Simulation summary

compound & symmetry & system & functional & remark & result & experiment \\
\hline
BN & F-43m & external pressure of 12 GPa & PET-MAD-S 1.6 (machine-learned potential) & - & average κ$_L$ at room temperature 996.2 W/m-K; isotropic average of the lattice thermal conductivity tensor at room temperature in the absence of isotopic disorder 1929 W/m-K & BN (zinc blende, F-43m) at ambient pressure: thermal conductivity = 7.4 W/(cm K) (300 K, highest experimentally achieved) \\
half-Heusler VFeSb & - & - & PET-OMat-S+D3(BJ) (machine-learned potential) & - & average κ$_L$ at room temperature 24.67 W/m-K; isotropic average of the lattice thermal conductivity tensor at room temperature in the absence of isotopic disorder 24.91 W/m-K & thermal conductivity = 13 W/(m K) (300 K) \\
CdCl2-type CdBr$_2$ & - & under uniaxial strain of +1.5% in the [11-20] direction & PET-OMat-S+D3(BJ) (machine-learned potential) & - & average κ$_L$ at room temperature 1.523 W/m-K; basal-plane (⊥ c) lattice thermal conductivity at room temperature 2.011 W/m-K; c-axis κ$_{lat}$ at room temperature 0.547 W/m-K; isotropic average of the lattice thermal conductivity tensor at room temperature in the absence of isotopic disorder 1.527 W/m-K & - \\
zinc-blende CdSe & F-43m & - & PET-OMat-S (machine-learned potential) & - & average κ$_L$ at room temperature 10.37 W/m-K; isotropic average of the lattice thermal conductivity tensor at room temperature in the absence of isotopic disorder 10.67 W/m-K & CdSe (P63mc): thermal conductivity = 0.063 W/(cm K) (300 K) \\
Cd$_2$MgS$_3$ & I-4m2 & - & PET-MAD-S 1.6 (machine-learned potential) & - & average κ$_L$ at room temperature 9.093 W/m-K; basal-plane (⊥ c) lattice thermal conductivity at room temperature 10.06 W/m-K; isotropic average of the lattice thermal conductivity tensor at room temperature in the absence of isotopic disorder 9.375 W/m-K & - \\
ordered Sc$_{0.5}$In$_{0.5}$N & P4/mmm & -3% biaxial strain parallel to (001) & PET-OMat-S (machine-learned potential) & doubtful & average κ$_L$ at room temperature 14.18 W/m-K; basal-plane (⊥ c) lattice thermal conductivity at room temperature 17.35 W/m-K; c-axis κ$_{lat}$ at room temperature 7.838 W/m-K; isotropic average of the lattice thermal conductivity tensor at room temperature in the absence of isotopic disorder 14.20 W/m-K & - \\
RbBiS2 & R-3m & - & PET-MAD-S 1.6 (machine-learned potential) & - & average κ$_L$ at room temperature 1.354 W/m-K; basal-plane (⊥ c) lattice thermal conductivity at room temperature 1.479 W/m-K; c-axis κ$_{lat}$ at room temperature 1.104 W/m-K; isotropic average of the lattice thermal conductivity tensor at room temperature in the absence of isotopic disorder 1.355 W/m-K & - \\
MgZnSSe & P3m1 & external pressure of 3 GPa & PET-MAD-S 1.6+D3(BJ) (machine-learned potential) & - & average κ$_L$ at room temperature 13.28 W/m-K; basal-plane (⊥ c) lattice thermal conductivity at room temperature 14.06 W/m-K; c-axis κ$_{lat}$ at room temperature 11.71 W/m-K; isotropic average of the lattice thermal conductivity tensor at room temperature in the absence of isotopic disorder 14.28 W/m-K & - \\
LiBaAs & P-6m2 & at 1 GPa & PET-OMAD-S (machine-learned potential) & - & average κ$_L$ at room temperature 3.046 W/m-K; basal-plane (⊥ c) lattice thermal conductivity at room temperature 2.966 W/m-K; c-axis κ$_{lat}$ at room temperature 3.206 W/m-K; isotropic average of the lattice thermal conductivity tensor at room temperature in the absence of isotopic disorder 3.066 W/m-K & - \\
CaCd$_2$P$_2$ & P-3m1 & - & PET-OMAD-S (machine-learned potential) & - & average κ$_L$ at room temperature 3.132 W/m-K; basal-plane (⊥ c) lattice thermal conductivity at room temperature 3.332 W/m-K; c-axis κ$_{lat}$ at room temperature 2.733 W/m-K; isotropic average of the lattice thermal conductivity tensor at room temperature in the absence of isotopic disorder 3.174 W/m-K & - \\
2H-SiC & P63mc & started as wurtzite & PET-OMAD-S (machine-learned potential) & - & average κ$_L$ at room temperature 476.0 W/m-K; basal-plane (⊥ c) lattice thermal conductivity at room temperature 506.8 W/m-K; c-axis κ$_{lat}$ at room temperature 414.5 W/m-K; isotropic average of the lattice thermal conductivity tensor at room temperature in the absence of isotopic disorder 536.8 W/m-K & SiC (4H, P63mc): thermal conductivity = 345 W/(m K) (single crystal, along c, 300 K, semi-insulating); SiC (6H, P63mc): thermal conductivity = 4.9 W/(cm K) (298 K); SiC (α, P63mc): thermal conductivity = 490 W/(m K) (in the basal plane) \\
AlBP$_2$ & P-4m2 & - & PET-OMAD-S (machine-learned potential) & - & average κ$_L$ at room temperature 96.37 W/m-K; basal-plane (⊥ c) lattice thermal conductivity at room temperature 103.4 W/m-K; c-axis κ$_{lat}$ at room temperature 82.24 W/m-K; isotropic average of the lattice thermal conductivity tensor at room temperature in the absence of isotopic disorder 97.78 W/m-K & - \\
zinc-blende BP & - & external pressure of 12 GPa & PET-MAD-S 1.6 (machine-learned potential) & - & average κ$_L$ at room temperature 634.5 W/m-K; isotropic average of the lattice thermal conductivity tensor at room temperature in the absence of isotopic disorder 715.5 W/m-K & BP (cubic, F-43m) at ambient pressure: thermal conductivity = 500 W/(m K) (298 K) \\
löllingite (FeAs$_2$) & - & under uniaxial strain of -1.5% in the [100] direction & PET-MAD-S 1.6 (machine-learned potential) & - & average κ$_L$ at room temperature 39.46 W/m-K; isotropic average of the lattice thermal conductivity tensor at room temperature in the absence of isotopic disorder 39.79 W/m-K & - \\
Al$_3$PN$_2$ & Cmc2$_1$ & - & PET-OMat-S (machine-learned potential) & - & average κ$_L$ at room temperature 57.96 W/m-K; isotropic average of the lattice thermal conductivity tensor at room temperature in the absence of isotopic disorder 57.98 W/m-K & - \\
chalcopyrite NaPN2 & I-42d & +3% biaxial strain in the (001) plane & PET-OMAD-S (machine-learned potential) & - & average κ$_L$ at room temperature 15.23 W/m-K; basal-plane (⊥ c) lattice thermal conductivity at room temperature 17.34 W/m-K; c-axis κ$_{lat}$ at room temperature 11.00 W/m-K; isotropic average of the lattice thermal conductivity tensor at room temperature in the absence of isotopic disorder 15.23 W/m-K & - \\